| crystal | symmetry | system | method | remark | result | lab value |
|---|---|---|---|---|---|---|
| SnSSe | - | sheet | PBEsol+SOC | doubtful | ionisation energy 6.3 eV | - |
| scandium aluminate | R3c | under 2.5 GPa | PET-OMAD-S (machine-learned potential) | - | volume per atom 10 Å³/atom | ScAlO3 (Pnma) at ambient pressure: volume 9.30 Å³/atom (diffraction) |
| V2Si3C3Sn2 | P3m1 | - | rev-vdW-DF2 | - | density 5.089 g/cm³; avg. NN distance rNN 2.088 angstrom; lattice constant a 3.141 angstrom; c-axis lattice parameter 17.55 angstrom; average distance from the V site to its first coordination shell 2.569 angstrom | - |
| lithium monoboride | P6_3/mmc | - | PBE | - | calculated energy band gap 0.0 eV | - |
| HfZnO3 | Cm | - | SevenNet-l3i5 (machine-learned potential) | - | volume per atom 12 Å³/atom | - |
| scandium oxysulfide | I4/mmm | - | MACE-MPA-0 (machine-learned potential) | without LO-TO splitting | highest optical phonon frequency at Γ 578 cm-1 | - |
| Bi2OsFeI2 | P2/m | - | PBEsol | doubtful | heat of formation 0.2 eV atom⁻¹ | - |
| SnHf2GeO8 | C2/m | - | LDA | - | me* 0.37 m₀ | - |
| Cr3HfBa4O12 | Cmmm | - | PBE+U | - | maximum atom-resolved spin moment 2.240 μ_B | - |
| ferric oxide | R-3c | uniaxially strained by +1.5% along [1-100], zero transverse strain | PBE | - | total magnetic moment per atom 0.4 μ_B/atom | unstrained Fe2O3 (α (hematite), R-3c): saturation moment per atom 0.002 μB (in a saturating field, along perpendicular to [111], weak ferromagnetic moment of canted antiferromagnet) |
| TiWO4 | Cmmm | - | PET-MAD-S 1.6 (machine-learned potential) | - | polycrystalline shear modulus in the Voigt-Reuss-Hill approximation 88.18 GPa; isotropic Young's modulus in the Voigt–Reuss–Hill (VRH) scheme 235.8 GPa | - |
| Mo2S3Te | P3m1 | uniaxial [0001] strain of +1.5% | PBE+D3(BJ) | - | average transverse strain -0.064 % | - |